Simulation summary

1. Lu<sub>3</sub>NiGa<sub>2</sub>Mg<sub>3</sub> (P-62m): PET-OMat-S (machine-learned potential) cell volume per atom 20.8 Å^3/atom
2. LiAgCrO<sub>4</sub> (I-4), +3.6% [001] uniaxial strain: revTPSS cell volume per atom 14.8 Å^3/atom
3. TaCo4Cu (F-43m), +3% biaxial strain in the (001) plane: EAM (force field) cell volume per atom 12.7 Å^3/atom
4. LaTiO3 (P3m1): DFT (r2SCAN) cell volume per atom 13.2 Å^3/atom [experimental value: LaTiO3 (Pm-3m): volume 12.05 Å³/atom (diffraction)]
5. SrRuFeO6 (P-31m): DFT-PBEsol (remark: not the ground state) cell volume per atom 12.9 Å^3/atom
6. Pt2Al3 (P63/mmc): DFT-PBEsol cell volume per atom 17.0 Å^3/atom
7. Ta<sub>2</sub>NbPO<sub>10</sub> (Cm): PET-OMat-S (machine-learned potential) cell volume per atom 11.9 Å^3/atom
8. Ti<sub>2</sub>CrIr<sub>2</sub>NiGa<sub>2</sub> (P-4m2): DFT-PBEsol cell volume per atom 13.4 Å^3/atom
9. YPt<sub>2</sub>Sn<sub>2</sub> (I4/mmm): DFT (r2SCAN) cell volume per atom 22.3 Å^3/atom
10. NiAs-type ScTe (P63/mmc), -0.5% biaxial strain in the (10-10) plane: SevenNet-0 (machine-learned potential) cell volume per atom 25.5 Å^3/atom
11. Au5Cu3 (I4mm): DFT-PBEsol (remark: doubtful: two programs disagree under PBEsol) cell volume per atom 15.0 Å^3/atom
12. wurtz-stannite Cu<sub>2</sub>CdSiS<sub>4</sub>: hybrid DFT (HSE06) cell volume per atom 19.5 Å^3/atom [experimental value: volume 19.24 Å³/atom (diffraction)]
13. ordered In<sub>0.8</sub>Ga<sub>0.2</sub>N (I4/m), -0.8% [100] uniaxial strain: DFT (r2SCAN) cell volume per atom 12.0 Å^3/atom
14. Sr<sub>4</sub>Ca<sub>4</sub>Mg<sub>3</sub>Ag (P1): PET-OMAD-S (machine-learned potential) cell volume per atom 37.5 Å^3/atom
15. La<sub>2</sub>Y<sub>3</sub>LuO<sub>9</sub> (P3m1), +1.6% equibiaxial strain in (10-10): hybrid DFT (HSE06) cell volume per atom 14.5 Å^3/atom
16. Ti<sub>3</sub>VC<sub>4</sub> (Cmmm): DFT (r2SCAN) cell volume per atom 9.8 Å^3/atom
17. TlPbBr<sub>3</sub> (I4/mcm): hybrid DFT (HSE06) cell volume per atom 38.8 Å^3/atom
18. ordered Tl<sub>2</sub>Se<sub>2.5</sub>Te<sub>0.5</sub> (I4/m), under 1.5 GPa pressure: PET-OMat-S (machine-learned potential) cell volume per atom 27.6 Å^3/atom
19. Sr<sub>2</sub>PtCu (P6<sub>3</sub>/mmc), +1.5% equibiaxial strain in (0001): CHGNet 0.3.0 (machine-learned potential) cell volume per atom 32.8 Å^3/atom
20. Hf<sub>2</sub>SnS<sub>5</sub>Te (P3m1): r²SCAN+D3(BJ) cell volume per atom 23.7 Å^3/atom
21. Hf5Ga2B3 (R-3m): DFT (r2SCAN) cell volume per atom 16.7 Å^3/atom
22. ordered HfSn<sub>0.5</sub>Ge<sub>0.5</sub>O<sub>4</sub> (Pmmm): SevenNet-0 (machine-learned potential) cell volume per atom 12.0 Å^3/atom
23. In4SeS (R-3m): SevenNet-0 (machine-learned potential) (remark: doubtful: it relaxed to a cell whose proportions differ from the given one's by over 8%) cell volume per atom 27.9 Å^3/atom
24. Ca<sub>8</sub>Co (Fm-3m), +0.75% [110] uniaxial strain: DFT-PBEsol cell volume per atom 36.4 Å^3/atom